Simulation summary

MACE-MPA-0 (machine-learned potential) run on TaW2MoN4 (space group P-3m1, No. 164) finished: average volume per atom = 10.2 Å3/atom
rev-vdW-DF2 run on WMo3Te8 (space group Imm2), +0.5% uniaxial strain along [100] finished: average volume per atom = 25.5 Å3/atom
PET-MAD-S 1.6 (machine-learned potential) run on famatinite-type Cu3AsSe4, -1.5% uniaxial strain along [100] finished: average volume per atom = 21.3 Å3/atom
PET-OMat-S (machine-learned potential) run on wurtzite SiGe (space group P63mc) finished: average volume per atom = 22.0 Å3/atom
DFT (LDA) run on gallium antimonide (space group I-4m2, No. 119), -0.75% uniaxial strain along [110] finished: average volume per atom = 22.1 Å3/atom
r²SCAN+D3(BJ) run on selenium (space group P3_121, No. 152), -2% biaxial strain in the (0001) plane (remark: doubtful: it relaxed to a cell whose proportions differ from the given one's by over 8%) finished: average volume per atom = 26.0 Å3/atom; vs experiment: unstrained Se (P3121): volume = 26.10 Å³/atom (diffraction)
DFT-PBEsol run on B2 sodium iodide finished: average volume per atom = 31.7 Å3/atom; vs experiment: NaI (Fm-3m): volume = 33.90 Å³/atom (diffraction)
DFT-PBEsol run on 2H-indium(III) arsenide finished: average volume per atom = 28.2 Å3/atom; vs experiment: InAs (F-43m): volume = 27.79 Å³/atom (diffraction)
PET-OMat-S (machine-learned potential) run on YAl2N3 (space group P-3m1) finished: average volume per atom = 10.5 Å3/atom
PET-OMat-S (machine-learned potential) run on CoNi2WO6 (space group R3, No. 146), at 2 GPa finished: average volume per atom = 10.7 Å3/atom
SevenNet-0 (machine-learned potential) run on BiIn2GaO6 (space group R3, No. 146) finished: average volume per atom = 13.3 Å3/atom
PET-OMat-S (machine-learned potential) run on ordered ZrSi0.5Ge0.5 (space group Pmn2_1, No. 31), -2% biaxial strain in the (001) plane finished: average volume per atom = 17.9 Å3/atom
MACE-MPA-0 (machine-learned potential) run on IrCoCuAl (space group F-43m, No. 216) finished: average volume per atom = 12.8 Å3/atom
DFT (LDA) run on ordered PbHf0.5Ti0.5O3 (space group Fm-3m, No. 225), +2% biaxial strain in the (001) plane finished: average volume per atom = 13.0 Å3/atom
DFT-PBE run on ordered InAs0.5Sb0.5 (space group P4mm, No. 99), started as P4mm finished: average volume per atom = 26.9 Å3/atom
SevenNet-l3i5 (machine-learned potential) run on Hf2TiSnO8 (space group Immm, No. 71), +0.75% uniaxial strain along [010] finished: average volume per atom = 12.3 Å3/atom
MACE-MPA-0 (machine-learned potential) run on ordered Al1.5Ga0.5S3 (space group R3, No. 146), +0.75% uniaxial strain along [0001] finished: average volume per atom = 18.0 Å3/atom
revPBE+D3(BJ) run on In2NAs (space group P-4m2, No. 115) finished: average volume per atom = 21.5 Å3/atom
DFT-r2SCAN run on Mn4Co4CN (space group P4/mmm, No. 123), at 1.5 GPa (remark: doubtful) finished: average volume per atom = 11.3 Å3/atom
DFT-PBE run on magnesium tin nitride (space group R3m, No. 160), at 5 GPa finished: average volume per atom = 13.9 Å3/atom
DFT (LDA) run on InGaN2 (space group P3m1) finished: average volume per atom = 13.1 Å3/atom
PET-OMat-S+D3(BJ) (machine-learned potential) run on Bi3SbSeTe5 (space group Cm, No. 8), +2% biaxial strain in the (100) plane finished: average volume per atom = 33.0 Å3/atom
DFT-PBE run on niobium phosphide (space group I4_1md, No. 109) finished: average volume per atom = 16.0 Å3/atom
DFT-PBE run on ErCo8Al3 (space group P3m1, No. 156) finished: average volume per atom = 12.9 Å3/atom